Simulation summary

When PbNiF6 in R-3 is calculated with r²SCAN+U, the E_f is -2.19 eV per atom. When NbSc3As4 in No. 123 is calculated with the learned potential PET-MAD, at its own relaxed structure and not DFT's, the volume after relaxation with a machine learning potential is 19.76 Å³/atom, the MLIP formation energy (MLIP-relaxed structures) is -1.282 eV per atom and the machine-learned force field energy above the hull of competing phases at MLFF-optimised geometries is 117 meV/atom. We ran r2SCAN on CdSiAsP in No. 24 and found that its magnetic moment per atom is 0.00 μB/atom. We ran PBEsol on W2TiO6 in No. 136 and found that its volume is 10.8 Å³/atom. When NaLiF2 in Fd-3m is calculated with HSE06, the theoretical min. direct gap is 9.62 eV. When AcGeO2N in No. 4 is calculated with HSE06, the E_f is -2.01 eV per atom. We ran r²SCAN+rVV10 on beta-tin in No. 141 (no spin) and found that its theoretical electronic band gap is 0.00 eV. In the lab, Sn (I41/amd) shows a band gap of 0 eV (a metal, no gap). We ran HSE06 on InSr2BSe5 in No. 26 and found that its theoretical min. direct gap is 2.41 eV. When TaTiGaO6 in No. 102 is calculated with HSE06, the E_f is -2.73 eV per atom. We ran r²SCAN+U on NiLaKO3 in No. 123 and found that its E_f is -2.20 eV per atom. We ran r²SCAN+rVV10 on LaTlSe2 in No. 227 and found that its magnetic moment per atom is 0.00 μB/atom. When DyI3 (dysprosium iodide) in No. 193 is calculated with HSE06 (remark: 4f levels left out), the theoretical min. direct gap is 2.59 eV. When InLa2S4Cl in No. 55 (start: r²SCAN) is calculated with G0W0 from r²SCAN, the minimum direct G0W0 band gap (r2SCAN starting point) is 2.63 eV and the difference between the direct and fundamental band gaps (G0W0 from r2SCAN) is 0.13 eV. We ran r2SCAN on YFeO3 (yttrium orthoferrite) in No. 161 and found that its E_f is -2.76 eV per atom. We ran r²SCAN+U+rVV10 on RuMnKBr6 in No. 149 and found that its volume is 30.6 Å³/atom. When Ag2SeO4 (silver selenate) in No. 70 is calculated with r²SCAN+rVV10, the volume is 13.9 Å³/atom. Measurements on Ag2SeO4 (Fddd) find a volume of 14.60 Å³/atom (diffraction). We ran PBE on CuCr2S4 (copper thiochromite) in No. 65 and found that its volume is 16.6 Å³/atom. In experiments on CuCr2S4 (Fd-3m), the volume is 16.91 Å³/atom (diffraction). When K3TbP2O8 in No. 11 is calculated with r2SCAN, the volume is 13.9 Å³/atom. When it is measured, the volume is 14.01 Å³/atom (293 K, diffraction). When Be2KF5 in No. 5 is calculated with HSE06, the theoretical min. direct gap is 9.93 eV. We ran PBE on MnSO5H in No. 15 and found that its E_f is -1.36 eV per atom. When FeTbSi2 in No. 63 is calculated with PBE, the volume is 16.5 Å³/atom. We ran r2SCAN on LiCr2RuO6 in R3 and found that its theoretical electronic band gap is 0.66 eV. When Rb2TiTaTe6 in P-3m1 is calculated with r2SCAN, the E_f is -0.80 eV per atom. When PtBaSb in No. 194 is calculated with r²SCAN+rVV10, the magnetic moment per atom is 0.00 μB/atom.